Calculated properties

Compound & Symmetry & System & lab value & Functional & Remark & Result \\
\hline
ordered Ga$_{0.25}$Al$_{0.75}$N & P$\bar{4}$m2 & - & - & PET-OMAD-S (machine-learned potential) & - & G$_{VRH}$ 110.7 GPa; E$_{Hill}$ 278.4 GPa; elastic constant C$_{11}$ 371.4 GPa; elastic constant C$_{12}$ 55.68 GPa; elastic constant C$_{13}$ 148.2 GPa; elastic constant C$_{33}$ 274.7 GPa \\
CuRhO$_{2}$ & C2/m & - & CuRhO2 (R-3m): optical gap 1.9 eV (roughly, at an unstated temperature, by diffuse reflectance, on a powder) & HSEsol & - & computed band gap E$_{g}$ 2.3 eV \\
delafossite copper gallium oxide & R$\bar{3}$m & at 15 GPa & CuGaO2 (R-3m) at ambient pressure: volume 11.32 Å³/atom (diffraction) & PET-OMAD-S (machine-learned potential) & - & cell volume per atom 10 Å3/atom \\
Cs2AgInCl6 double perovskite & Fm-3m & - & volume 28.68 Å³/atom (213 K, diffraction) & DFT-PBEsol & - & cell volume per atom 28 Å3/atom \\
3C-silicon carbide & F$\bar{4}$3m & - & electron mobility 0.1 m²/(V s) (β, 300 K, intrinsic), hole mobility 40 cm²/(V s) (3C, 300 K, maximum) & PBEsol on HSE06 bands+SOC & - & isotropically averaged electron mobility μ$_{e}$ at 300 K 2053 cm²/Vs; μ$_{n}$ (∥ stress, 300 K) 2053 cm²/Vs; electron mobility μ$_{e}$ at 300 K averaged over directions normal to the stress axis 2053 cm²/Vs; p-type carrier mobility at 300 K (orientational average) 168.2 cm²/Vs; hole mobility along the stress direction at 300 K 168.2 cm²/Vs; μ$_{p}$ (⊥ stress, avg., 300 K) 168.2 cm²/Vs \\
CaPt$_{5}$ & P6/mmm & - & - & DFT-PBEsol & without LO-TO splitting & top zone-centre optical mode 237 cm-1 \\
antifluorite potassium selenide & - & at 2 GPa & - & DFT-PBE & - & computed direct band gap 2.506 eV \\
L12 LaPd$_{3}$ & - & -3.6% biaxial strain in the (001) plane & - & PET-OMAD-S (machine-learned potential) & - & strain energy 47.94 meV per atom; mean biaxial stress (tension positive) -9.337 GPa \\
α-Sn & Fd-3m & +1% uniaxial strain along [111] & unstrained Sn (Fd-3m): volume 34.19 Å³/atom (diffraction) & PET-OMat-S (machine-learned potential) & - & cell volume per atom 37 Å3/atom \\
Cs$_{2}$NaVCl$_{6}$ & Fm$\bar{3}$m & - & - & r2SCAN+rVV10 & - & density of states within about 0.2 eV of the Fermi energy 0.767 states/eV per atom; spin polarization near the Fermi level 100 %; highest spin moment of any atom 1.920 μB \\
cubic magnesium silicide & - & - & Debye temperature 450 K & DFT-PBE & - & aggregate compressional wave velocity V$_{P}$ 7.639 km s⁻¹; transverse elastic wave velocity in the polycrystal 4.804 km s⁻¹; θ$_{D}$ from the mean sound velocity 567.0 K \\
Hf$_{2}$CN & R3m & - & - & DFT (r2SCAN) & - & cell volume per atom 15 Å3/atom \\